First-principles data

In experiments on AgPt3 (Pm-3m), the volume is 14.83 Å³/atom (diffraction). Within r2SCAN meta-GGA, L12 AgPt3 is found to have a V/N of 15.6 Å3/atom.

When undoped NaBiO3 (R-3) is measured, the band gap is 2.6 eV. Li substituting for Na in ilmenite NaBiO3 [R-3] (1 in 6) was studied in HSE06@PBE, where its theoretical max. energy gap near E_F equals 2.283 eV and its theoretical HOMO-LUMO gap equals 2.283 eV.

Within r2SCAN meta-GGA, C substituting for N (CN) (next to 6 Nb) in hexagonal ordered Ta0.25Nb0.75N [P-6m2] (1 of 16 replaced) (remark: doubtful) is found to have a DOS within ~0.4 eV of E_F of 0.160 states/eV per atom.

The (101) surface plane of tetragonal LaMn2Ge2 [I4/mmm] (film 11.3 angstroms in thickness) was studied in DFT (PBEsol), where its net magnetic moment μ equals 0.93 μB/atom.

Within r²SCAN+D3(BJ)-ATM, the (110) surface plane of tetragonal TiAgAl2 [P4/mmm] (film 4.1 angstroms in thickness) is found to have a vacuum work function of 4.09 eV.

The (010) surface plane of orthorhombic Hf2Ti7 [Amm2] (film 6.8 angstroms in thickness) was studied in DFT (PBE), where its DOS within ~0.2 eV of E_F equals 1.911 states/eV per atom.

In experiments on LaRu2 (Fd-3m), the volume is 19.10 Å³/atom (diffraction). Within PET-OMat-S (machine-learned potential), C15 LaRu2 [Fd-3m] is found to have a V/N of 19.1 Å3/atom.

The (001) surface of Mg2ZnSi2 [P2/c] (16.7 Å film) was studied in DFT (PBE), where its vacuum work function equals 3.39 eV.